First-principles data

Q: What does r2SCAN+D4 give for C$_{7}$H$_{7}$NO$_{2}$S$_{4}$ (P2$_{1}$/c, #14)?
A: The m$_{e}$* is 3.51 m0.

Q: What does WC give for Mn$_{2}$RuC$_{6}$P$_{6}$ (P$\bar{3}$1m, #162)?
A: The DOS within ~0.4 eV of E$_{F}$ is 0.403 states/eV per atom and the highest spin moment of any atom is 3.279 μ_B.

Task: estimate the TASK result for 3R-Lu$_{2}$CCl$_{2}$.
Answer: m$_{e}$* 0.53 m0

Q: What does hybrid DFT (HSE06) give for CaCuOS (P6$_{3}$mc, #186)?
A: The computed E$_{g}$ is 0.0 eV.

Q: What does DSH give for cotunnite hafnia (+2% [010] uniaxial strain)?
A: The computed E$_{g}$ is 5.8 eV.
In the lab, HfO2 (phase not stated) shows a band gap of 6.0 eV (gate dielectric).

Task: estimate the MACE-MPA-0 (machine-learned potential) result for BaAl$_{2}$NbO$_{6}$ (I$\bar{4}$2m, #121).
Answer: ΔH$_{f}$ -2.7 eV per atom

Q: What does hybrid DFT (HSE06) give for WGe2 (I4/mmm) (-2.4% biaxial strain in the (110) plane)?
A: The DOS within ~0.2 eV of E$_{F}$ is 0.076 states/eV per atom, the strain energy per atom is 29.54 meV atom⁻¹ and the average of the two in-plane principal stresses (tension taken as positive) is -14.00 GPa.

Q: What does DFT (PBEsol) give for Ta$_{4}$VB$_{6}$ (Cmmm, #65)?
A: The average volume per atom is 10 A^3/atom.

Q: What does HSEsol give for Sr$_{2}$AuO$_{2}$I (R$\bar{3}$m, #166)?
A: The computed minimum direct band gap is 3.655 eV.

Task: estimate the MACE-MPA-0 (machine-learned potential) result for MnFeNi6 (P4/mmm) (+1.2% shear strain between [110] and [001]).
Answer: strain energy per atom 0.661 meV atom⁻¹ and shear component of the stress tensor 1.562 GPa

Task: estimate the GW (G₀W₀@r2SCAN) result for MgAl10O16 (R3m) (+1.6% uniaxial strain along [1-100], other dimensions held).
Answer: computed E$_{g}$ 7.4 eV

Q: What does DFT (r2SCAN) give for ordered Mg$_{0.25}$Zn$_{0.75}$Co (P4/mmm, #123)?
A: The average volume per atom is 13 A^3/atom.

Task: estimate the rev-vdW-DF2 result for Sb2NaTe4 (P3m1).
Answer: average volume per atom 33 A^3/atom

Task: estimate the MACE-MPA-0 (machine-learned potential) result for Rb2ScRuO6 (Fm-3m) (in the K2ScRuO6 lattice).
Answer: v$_{L}$ (polycrystal) 6.886 km s⁻¹, transverse wave speed c$_{T}$ in a polycrystalline solid 3.796 km s⁻¹ and Debye temperature derived from elastic moduli 534.1 K

Q: What does PET-OMat-S (machine-learned potential) give for Ag$_{2}$CdSnSe$_{2}$Te$_{2}$ (C2, #5)?
A: The frequency of the lowest Γ-point optical mode (negative values denote imaginary frequencies) is 31.09 cm^-1.

Q: What does DFT (PBEsol) give for Ba$_{2}$SnSb$_{2}$ (Immm, #71)?
A: The DOS within ~0.2 eV of E$_{F}$ is 0.453 states/eV per atom.

Task: estimate the hybrid DFT (HSE06) result for Heusler FeCo$_{2}$In (Fm$\bar{3}$m, #225).
Answer: B$_{0}$ 110 GPa

Q: What does LDA (VWN) give for Y$_{2}$Al$_{3}$Si$_{2}$ (C2/m, #12) ((100) in-plane biaxial strain of -3.6%)?
A: The DOS within ~0.2 eV of E$_{F}$ is 0.299 states/eV per atom.

Task: estimate the mBEEF result for Ti$_{3}$TaC$_{3}$ (Cmcm, #63).
Answer: DOS within ~0.4 eV of E$_{F}$ 0.348 states/eV per atom

Task: estimate the PET-OMat-S (machine-learned potential) result for ordered In$_{0.5}$Ga$_{0.5}$S$_{0.5}$Te$_{0.5}$ (Ima2, #46) (3 GPa).
Answer: average volume per atom 25 A^3/atom

Task: estimate the DFT (r2SCAN) result for Sc$_{2}$CoAs (Amm2, #38) ((010) in-plane biaxial strain of +1.2%).
Answer: computed E$_{g}$ 0.0 eV

Q: What does EAM (force field) give for Pt$_{3}$AgCu$_{4}$ (P2/m, #10) (remark: without LO-TO splitting)?
A: The highest-frequency Γ mode without LO–TO splitting is 252 cm^-1.

Task: estimate the DFT (PBEsol) result for MgGa$_{2}$Te$_{4}$ (I422, #97) (4 GPa).
Answer: average volume per atom 26 A^3/atom

Q: What does rev-vdW-DF2 give for ordered In$_{0.75}$Ga$_{0.25}$Se (P3m1, #156) (-1.6% [11$\bar{2}$0] uniaxial strain) (remark: doubtful: the gap is so narrow that the bands may be inverted)?
A: The m$_{e}$* is 0.06 m0.

Task: estimate the RPA@r2SCAN result for Li$_{2}$SrSe$_{2}$ (P$\bar{3}$m1, #164) (remark: doubtful: it includes the strain energy of another functional's geometry).
Answer: ΔH$_{f}$ -1.8 eV per atom

Q: What does BEEF-vdW give for Fe$_{4}$Co$_{3}$Ni (I4/mmm, #139)?
A: The net spin moment is 2.1 μ_B/atom.

Q: What does DFT (LDA) give for C$_{8}$H$_{4}$As$_{2}$ (P2$_{1}$/c, #14) (4 GPa)?
A: The direction-averaged hole mass m$_{h}$ (harmonic mean) is 0.738 m0.

Q: What does DFT (PBEsol) give for MnSi (manganese monosilicide) (P2$_{1}$3, #198) (lattice parameters set to WSi values)?
A: The B$_{0}$ is 57 GPa.

Task: estimate the hybrid DFT (HSE06) result for Au$_{3}$Cu$_{7}$ (C2/m, #12).
Answer: ΔH$_{f}$ -0.1 eV per atom

Q: What does MACE-MPA-0+D3(BJ) (machine-learned potential) give for Bi4As2Se3 (P-3m1) (remark: without LO-TO splitting)?
A: The highest-frequency Γ mode without LO–TO splitting is 164 cm^-1.

Q: What does hybrid DFT (HSE06) give for FeBr$_{3}$ (iron(III) bromide) (R$\bar{3}$, #148) (0.5 GPa)?
A: The net spin moment is 0.0 μ_B/atom.

Q: What does PET-OMat-S (machine-learned potential) give for LiGaS$_{2}$ (lithium thiogallate) (Pmn2$_{1}$, #31)?
A: The average volume per atom is 21 A^3/atom.
As measured, LiGaS2 (Pna21) has a volume of 19.90 Å³/atom (diffraction).